Q: What does LDA give for NbReSe4 (P-6m2) (constrained to the NbReS4 lattice)?
A: The density of states within about 0.2 eV of the Fermi level is 0.670 states/eV per atom.

Task: estimate the LAK result for HfZrSnSe6 (P3m1).
Answer: electron effective mass 0.49 electron masses

Task: estimate the PBE result for Sn3GeO8 (C2/m) (-4.5% uniaxial strain along [100]).
Answer: energy relative to the unstrained cell 9.558 meV/atom and uniaxial stress, positive in tension -5.500 GPa

Experimentally, unstrained AlAs (cubic, F-43m) has a smallest direct gap of 2.95 eV.
Q: What does HSE06@PBE give for zinc-blende aluminum arsenide (F-43m) (-0.75% [111] uniaxial strain)?
A: The calculated smallest direct gap is 2.754 eV.

Q: What does r²SCAN give for Au3TaS2Te2 (Cmm2)?
A: The lattice constant a is 8.382 Å, the lattice constant b is 8.917 Å, the lattice constant c is 6.073 Å, the density is 7.984 g/cm³, the mean distance to the nearest neighbour is 2.493 Å and the shortest distance from Te to its first shell of neighbours is 2.680 Å.

Measurements on unstrained SrO (phase not stated) find an electron mass of 0.54 m_e (600 to 700 K, Hall mobility).
Task: estimate the LDA result for SrO (Fm-3m) (on the lattice of BaO).
Answer: electron effective mass 0.30 electron masses

Task: estimate the PBE result for LaYLu2O6 (R32) (at 8 gigapascals).
Answer: calculated band gap 3.47 eV

Task: estimate the PBE+U result for InMnVO6 (P42nm).
Answer: formation energy -1.96 eV per atom

Task: estimate the HSE06@PBE result for a two-dimensional crystal of HfPtSSe3.
Answer: calculated smallest direct gap 1.464 eV

Q: What does PBEsol give for SnGe3O8 (Cmmm)?
A: The density is 6.352 g/cm³, the mean distance to the nearest neighbour is 1.913 Å, the lattice constant a is 6.347 Å, the lattice constant b is 6.429 Å, the lattice constant c is 5.953 Å and the mean distance from the Ge site to its 6 nearest neighbours is 1.914 Å.

Task: estimate the LDA result for scandium tantalate (ScTaO4) (P-4m2) (at 7.5 gigapascals).
Answer: lattice constant a 3.419 Å, lattice constant c 4.992 Å, density 8.249 g/cm³ and change in volume -3.201 %

Q: What does PBEsol give for W3GeSi5 (Cm) (-3% biaxial strain in the (010) plane)?
A: The longest distance from Ge to its first shell of neighbours is 2.643 Å and the strain normal to the (010) plane is 1.098 %.

Q: What does LDA give for rock-salt GeC (Fm-3m) (-1.5% biaxial strain in the (001) plane) (remark: without LO-TO splitting)?
A: The highest zone-center phonon is 286 cm⁻¹.

Task: estimate the PBE+U result for Na4Mn5O12 (P-3).
Answer: magnetic moment 0.71 μB per atom

Q: What does PBE give for rock-salt scandium mononitride (Fm-3m) (strained +2.25% in shear between [001] and [110])?
A: The lowest optical phonon at the zone centre (negative if imaginary) is 278.9 cm⁻¹.

Q: What does LDA give for ScSbSeTe2 (R3m) (-3% isotropic strain within the (0001) plane) (remark: doubtful)?
A: The density of states within about 0.2 eV of the Fermi level is 0.039 states/eV per atom.

Q: What does MACE-MPA-0 (machine-learned potential) give for Mg3ZnS4 (P-6m2)?
A: The volume is 21.1 Å³ per atom.

Q: What does GFN1-xTB (tight binding) give for BC8 germanium (at 3 gigapascals)?
A: The density of states within about 0.2 eV of the Fermi level is 0.172 states/eV per atom.

Task: estimate the EAM (force field) result for L12 Ni3Fe (Pm-3m) (+2.4% biaxial strain in the (001) plane).
Answer: energy relative to the unstrained cell 4.954 meV/atom and mean in-plane stress, positive in tension 2.593 GPa

Experimentally, KBr (Fm-3m) at ambient pressure has an electron mass of 0.7 m_e (polaron, cyclotron resonance).
Q: What does LDA give for rock-salt potassium bromide (at 1 gigapascals)?
A: The electron effective mass is 0.34 electron masses.

Task: estimate the MACE-MPA-0 (machine-learned potential) result for BeCd2ZnSe4 (Pm) (remark: without LO-TO splitting).
Answer: highest zone-center phonon 455 cm⁻¹

When AgCrS2 (R3m) is measured, the ordered moment is 2.66 μB (for Cr, 1.5 K, neutron powder diffraction).
Task: estimate the PBE result for silver chromium disulfide (AgCrS2) (R3m).
Answer: largest spin moment on one atom 3.217 μB

Task: estimate the PBE result for WRu (Imma).
Answer: formation energy 0.10 eV per atom

Measurements on MgCl2 (R-3m) find a density of 2.325 g/cm³ (298 K).
Q: What does PBE give for MgCl2 (I-42d)?
A: The density is 1.594 g/cm³, the mean distance to the nearest neighbour is 2.361 Å, the lattice constant a is 6.199 Å, the lattice constant c is 10.32 Å and the mean distance from the Mg site to its 4 nearest neighbours is 2.361 Å.

Q: What does PBE give for dolomite-type CaB2SnO6 (remark: doubtful)?
A: The hole mass (harmonic mean over directions) is 2.696 m_e.

In the lab, SiO2 (amorphous) shows an electron mass of 0.5 m_e (film, tunnelling effective mass, thermally grown thin oxide, Fowler-Nordheim tunnelling).
Task: estimate the r²SCAN result for silicon dioxide (SiO2) (Fd-3m) (+2.4% [001] uniaxial strain).
Answer: electron effective mass 0.60 electron masses

Q: What does MS2 give for yttrium orthoaluminate (YAlO3) (R32) (+1% isotropic strain within the (0001) plane)?
A: The calculated smallest direct gap is 4.380 eV.

In the lab, NaO4I (I41/a) shows a volume of 14.18 Å³/atom (diffraction).
Q: What does MACE-MPA-0 (machine-learned potential) give for scheelite-type NaO4I (I41/a)?
A: The volume is 16.0 Å³ per atom.

Q: What does PBE give for Tm9V4Ru (P63/mmc)?
A: The lattice constant a is 8.994 Å and the lattice constant c is 9.584 Å.

Q: What does LDA give for Hf4Ta3 (Imm2) (at 12 gigapascals)?
A: The volume is 17.9 Å³ per atom.

Q: What does LDA give for Ge2Ga2Te5 (P-3m1)?
A: The volume is 26.0 Å³ per atom.

Q: What does r²SCAN give for LiY2Pt (Fm-3m)?
A: The density is 7.246 g/cm³, the mean distance to the nearest neighbour is 3.046 Å, the lattice constant a is 7.035 Å and the mean distance from the Y site to its 8 nearest neighbours is 3.046 Å.